Calculated properties

Crystal & Symmetry & measured & Functional & Result \\
\hline
ordered Cs$_{1.5}$Rb$_{0.5}$WS$_{4}$ & P$\bar{3}$m1 & - & r²SCAN+rVV10 & ⟨V$_{Bader}$⟩(Cs) 40.8 Å³; ⟨V$_{Bader}$⟩(Rb) 26.0 Å³; ⟨V$_{Bader}$⟩(W) 15.3 Å³; ⟨V$_{Bader}$⟩(S) 37.6 Å³ \\
(P3N5H5Cl4)(P2O2NCl4) & P-1 & - & r²SCAN+rVV10 & P 3p orbital occupancy per atom 1.5; occupied P 3p band center relative to the valence band maximum -5.83 eV; O 2p orbital occupancy per atom 4.9; occupied O 2p band center relative to the valence band maximum -2.46 eV; N 2p orbital occupancy per atom 4.4; occupied N 2p band center relative to the valence band maximum -3.56 eV \\
Y4NiAl & P21/m & - & DFT (r2SCAN) & distance between the nearest yttrium and nickel atoms 2.60 Å; distance between the nearest yttrium and aluminum atoms 3.03 Å \\
PdHfF6 & P-31c & - & DFT (r2SCAN) & distance between the nearest hafnium and fluorine atoms 2.01 Å; distance between the nearest palladium and fluorine atoms 2.17 Å \\
BaSe$_{2}$S & Cc & - & r²SCAN+rVV10 & mean Bader effective charge Q$_{B}$ of Ba 1.47 e; mean Bader effective charge Q$_{B}$ of Se -0.48 e; mean Bader effective charge Q$_{B}$ of S -0.51 e \\
LaPt2Ga2 & I4/mmm & - & DFT (r2SCAN) & g(E$_{F}$) 0.61 per eV per atom \\
BaCe$_{2}$CoS$_{5}$ & I4/mcm & - & hybrid DFT (HSE06) & calculated energy gap 2.31 eV \\
K$_{2}$AgAsBr$_{6}$ & R$\bar{3}$ & - & r²SCAN+rVV10 shifted to the HSE06 gap & calculated onset–gap separation (E$_{onset}$ − E$_{gap}$) 0.94 eV; direct absorption onset at α = 10 μm⁻¹ 2.86 eV; direct absorption coefficient at 589 nm 0.00 per μm; η$_{max}$ of an ideal 0.5 μm thick solar cell (direct transitions only) 3.9 % \\
barium tellurite (BaTeO$_{3}$) & P2$_{1}$/m & smallest direct gap = 3.8 eV (powder, diffuse reflectance), band gap = 3.7 eV (powder, diffuse reflectance) & GW (G₀W₀@r²SCAN) & calculated direct band gap 4.91 eV; VBM quasiparticle weight Z 0.78; CBM quasiparticle weight Z 0.81; calculated band-gap energy (incl. SOC) 4.87 eV; calculated min. direct gap (incl. SOC) 4.90 eV \\
Li2ScInO4 & P2/m & - & DFT (r2SCAN) & m*$_{h}$ (∥ [10$\bar{1}$]) 1.7 m₀; m*$_{h}$ (∥ [101]) 2.4 m₀; hole effective mass along the b axis 2.7 m₀ \\
Gd$_{3}$OsO$_{7}$ & Amm2 & - & DFT (r2SCAN) & hull distance 0.0 meV per atom; cohesive energy per atom 6.62 eV/atom; ρ 8.79 g/cc; spin-orbit-corrected formation energy per atom -2.975 eV/atom \\
Na2MnAuBr6 & P1 & - & r²SCAN+U+rVV10 shifted to the HSE06 gap & refractive index n at 21° from [010] (λ = 589 nm) 1.24; n(589 nm) at 56° from c 1.50; n(589 nm) at 37° from the a axis 1.87 \\
NH$_{4}$PH$_{2}$S$_{2}$ & Cmme & - & r²SCAN+rVV10 & b-axis electron effective mass 0.20 m₀; conduction-band effective mass along a 2.2 m₀; electron effective mass m$_{e}$* along the c direction 2.9 m₀ \\
K2MnU2Te6 & C2/m & - & r²SCAN+rVV10 & Mn 3d partial density of states at the Fermi level per eV per Mn atom 0.013; U 6d partial density of states at the Fermi level per eV per U atom 0.059; U 5f partial density of states at the Fermi level per eV per U atom 0.71; Te 5s partial density of states at the Fermi level per eV per Te atom 0.003; Te 5p partial density of states at the Fermi level per eV per Te atom 0.053 \\
CuIr$_{2}$O$_{6}$ & P4$_{2}$/mnm & - & DFT (r2SCAN) & unsigned on-site spin magnetic moment (Cu, w/ SOC) 0.79 μ_B \\
YAuGa$_{6}$ & P4/mmm & - & DFT (r2SCAN) & calculated energy gap 0.00 eV \\